Simulation summary

## zinc-blende SiGe
PBEsol results
transverse speed of sound in a polycrystal: 3.815 km/s
elastic Debye temperature: 453.7 K

## NiCuAl2 (space group No. 123), lattice parameters set to RuCuAl2 values
PBEsol results
resistivity at 300 K: 9.3 μΩ cm

## Ti2TaC2N (space group P-3m1)
r2SCAN results
density of states within about 0.2 eV of the Fermi level: 0.329 states/eV per atom

## zinc-blende gallium monoarsenide, (111)-plane biaxial strain: -4.5%
GFN1-xTB (tight binding) results
energy relative to the unstrained cell: 40.07 meV/atom
mean in-plane stress, positive in tension: -6.465 GPa

## TiAgGa2 (space group P-6m2)
PBEsol results
elastic constant C13: 80.96 GPa
elastic constant C33: 216.5 GPa
elastic constant C44: 64.39 GPa
Drude plasma energy (mean over directions): 3.923 eV
Drude plasma energy (in the basal plane): 4.502 eV
Drude plasma energy (along c): 2.373 eV

## LaNi2Si2 (space group No. 139)
PET-OMAD-S (machine-learned potential) results
volume: 15.8 Å³/atom

## zinc-blende cadmium monosulfide (space group No. 216), (111)-plane biaxial strain: +2%
GW (G0W0@PBE) results
calculated band gap: 1.76 eV
experiment: unstrained CdS (cubic, F-43m): band gap = 2.41 eV

## hcp aluminium
PBEsol results
volume: 16.3 Å³/atom
experiment: Al (Fm-3m): volume = 16.60 Å³/atom (diffraction)

## A15 V3Au
LDA results
volume: 13.6 Å³/atom
experiment: V3Au (Pm-3m): volume = 15.57 Å³/atom (diffraction)

## red copper oxide (space group No. 224), (001)-plane biaxial strain: -1%
PBEsol results
hole mass (harmonic mean over directions): 0.357 m_e
energy relative to the unstrained cell: 0.389 meV/atom
mean in-plane stress, positive in tension: -0.418 GPa
experiment: unstrained Cu2O (Pn-3m): hole mass = 0.58 m_e (cyclotron resonance)

## tetragonal GeS2 (space group I-42d)
LDA results
calculated band gap: 2.07 eV
experiment: GeS2 (phase not stated): band gap = 3.4 eV

## Ag (space group Fm-3m)
PBE+SOC results
remark: doubtful
density of states within about 0.2 eV of the Fermi level: 0.275 states/eV per atom